First-principles data

| Compound | Space group | Case | Theory | Result | measured |
|---|---|---|---|---|---|
| U4Nb4C7 | R3m | no spin | DFT-r2SCAN | volume per atom 13.5 A^3/atom | - |
| cubic Mg₂Zn₁₁ | Pm-3, No. 200 | - | r2SCAN+rVV10 | volume per atom 15.0 A^3/atom | volume = 16.04 Å³/atom (diffraction) |
| tetragonal AgCu₇In₈Te₁₆ | I-4, No. 82 | - | HSEsol | E_form -0.40 eV atom⁻¹ | - |
| orthorhombic BaIrZn₃ | Imma, No. 74 | - | DFT-r2SCAN | E_form -0.41 eV atom⁻¹ | - |